Computed values

[SevenNet-l3i5 (machine-learned potential)] BaSrHfNbO6 [F-43m]: average volume per atom = 14 Å^3/atom
[GFN1-xTB (tight binding)] B2NP [Cm], +1.2% strain applied along the [001] axis: strain energy = 1.716 meV per atom, uniaxial tensile stress (negative in compression) = 4.704 GPa
[hybrid DFT (HSE06)] ordered CuGa0.5Al0.5O2 [P-3m1]: theoretical lowest direct band-gap energy E_dir = 4.031 eV
[DFT (LDA)] anatase-type ZrO2 (remark: doubtful: it includes the strain energy of another functional's geometry): ΔHf = -3.7 eV per atom [expt.: ZrO2 (phase not stated): formation enthalpy = -258.2 kcal/mol (298 K)]
[BLYP] NiO [R-3m], (0001)-plane biaxial strain: +2%: maximum atom-resolved spin moment = 1.341 μB [expt.: unstrained NiO (NaCl type, rhombohedrally distorted, R-3m): ordered moment = 1.8 μB (for Ni)]
[DFT (r2SCAN)] GeMgO2 [P21/m]: average volume per atom = 14 Å^3/atom
[GFN1-xTB (tight binding)] Si2Ge5C [P3m1]: average volume per atom = 21 Å^3/atom
[HSE06@PBE] Sb6SeTe8 [Cm] (remark: doubtful: the gap is so narrow that the bands may be crossed or inverted): theoretical lowest direct band-gap energy E_dir = 0.090 eV
[DFT-PBE] Zn3Se2Te [P-3m1]: ΔHf = -0.3 eV per atom
[PW91] Cr3Si-type Nb3Rh: average DOS within approximately ±0.2 eV of the Fermi level = 0.784 states/eV per atom
[DFT-PBEsol] NaAgO [I4/mmm]: average volume per atom = 17 Å^3/atom [expt.: volume = 17.43 Å³/atom (diffraction)]
[WC] PtNi3Si4 [Pm], (010)-plane biaxial strain: +2.4%: average DOS within approximately ±0.2 eV of the Fermi level = 0.314 states/eV per atom
[PET-OMat-S+D3(BJ) (machine-learned potential)] SnSiS2Se2, sheet, -1.2% biaxial strain in its plane: strain energy = 3.402 meV per atom, mean in-plane 2D stress (positive = tensile) = -1.268 N/m
[DFT (r2SCAN)] Al2MoO6 [P4_2/mnm]: ΔHf = -2.7 eV per atom
[rev-vdW-DF2] ordered HfSe1.5Te0.5 [P-3m1], ordered, space group P-3m1, 12% unlike pairs (remark: doubtful: it includes the strain energy of another functional's geometry): energy per atom referenced to the P3m1-ordered phase with 25% unlike pairs = 5.094 meV per atom
[MACE-MPA-0 (machine-learned potential)] Zn4HgS5 [I-4m2]: bulk modulus K = 66 GPa
[DFT-PBE] ordered Ba0.5Sr0.5RuO3 [Amm2], (100)-plane biaxial strain: +1.5%: unit-cell edge length a = 7.477 Å, lattice constant b = 3.331 Å, unit-cell edge length c = 10.66 Å, mass density = 6.543 g cm⁻³, average nearest-neighbor distance = 2.139 Å, d_min(O–first shell) = 1.942 Å
[CHGNet 0.3.0 (machine-learned potential)] ordered Hf0.5Zr0.5SeTe0.75S0.25, 2D form, uniaxially strained by -2% along a shortest lattice vector: strain energy = 0.987 meV per atom, 2D uniaxial stress σ (positive in tension) = -0.361 N/m
[DFT-PBE] AlLuO3 [P3m1]: average volume per atom = 12 Å^3/atom
[DFT (r2SCAN)] ThCu2H2 [P6/mmm]: average volume per atom = 12 Å^3/atom
[DFT (LDA)] ordered Ga0.5Al0.5As [P3m1]: bulk modulus K = 74 GPa
[DFT-PBEsol] LaRu3Si2 [P6/mmm], (0001)-plane biaxial strain: -1.2%: unit-cell edge length a = 5.542 Å, unit-cell edge length c = 3.637 Å, mass density = 8.554 g cm⁻³, average nearest-neighbor distance = 2.552 Å, d_min(Si–first shell) = 2.422 Å, maximum first-shell bond length around silicon = 2.422 Å [expt.: unstrained LaRu3Si2 (P6/mmm): a = 5.676, c = 3.558 Å (powder XRD at room temperature)]
[MACE-MPA-0 (machine-learned potential)] ordered Sn0.75Si0.25O2 [R-3]: bulk modulus K = 233 GPa
[DFT-PBE] Au2ZnGeS4 [I-42m] (remark: doubtful: it includes the strain energy of another functional's geometry): ΔHf = -0.2 eV per atom